Computed values

## CuRh2O4 in I41/amd
HSE06 hybrid DFT results
net magnetic moment μ: 0.00 μB per atom

## Yb₂O₃ in R3̄c
r2SCAN meta-GGA results
net magnetic moment μ: 0.40 μB per atom

## Cs₂LiMnCl₆ in I4/mmm
r2SCAN+U results
net magnetic moment μ: 0.40 μB per atom

## Rb₂CuInCl₆ in Fmm2
r2SCAN+rVV10 results
heat of formation: -1.64 eV/atom

## Cs₂ZrCl₆ in Fm3̄m
DFT (PBE) results
calculated direct gap Eg^dir: 3.70 eV
experiment: Cs2ZrCl6 (Fm-3m): optical gap = 4.77 eV (nanostructure, UV-visible absorption onset)

## Ag₂WS₄ in I4̄2m
r2SCAN meta-GGA results
r2SCAN-calculated ε_inf: 5.97

## Tl4SI2 in C2/m
rev-vdW-DF2 results
net magnetic moment μ: 0.00 μB per atom

## MgAl₂H₈ in P1
vdW-DF-cx results
theoretical density: 1.32 g/cm^3
formation energy ΔEcp relative to the most competing phases: 55 meV/atom
experiment: MgAl2H8 (P-3m1): density = 1.1 g/cm³

## WFeP in P6̄2m
DFT (PBE) results
theoretical density: 12.22 g/cm^3
cohesive energy per atom: 6.02 eV/atom
total density of states (TDOS) at EF: 0.86 per eV per atom

## Rb₃YCl₆ in R3̄
r2SCAN0 results
atomic volume: 35.3 Å^3/atom

## TiPdSb₄ in I422
r2SCAN meta-GGA results
theoretical density: 8.08 g/cm^3
formation energy ΔEcp relative to the most competing phases: 113 meV/atom
cohesive energy per atom: 3.43 eV/atom
total density of states (TDOS) at EF: 0.44 per eV per atom

## PbFCl-type NdSF
r2SCAN meta-GGA results
heat of formation: -3.38 eV/atom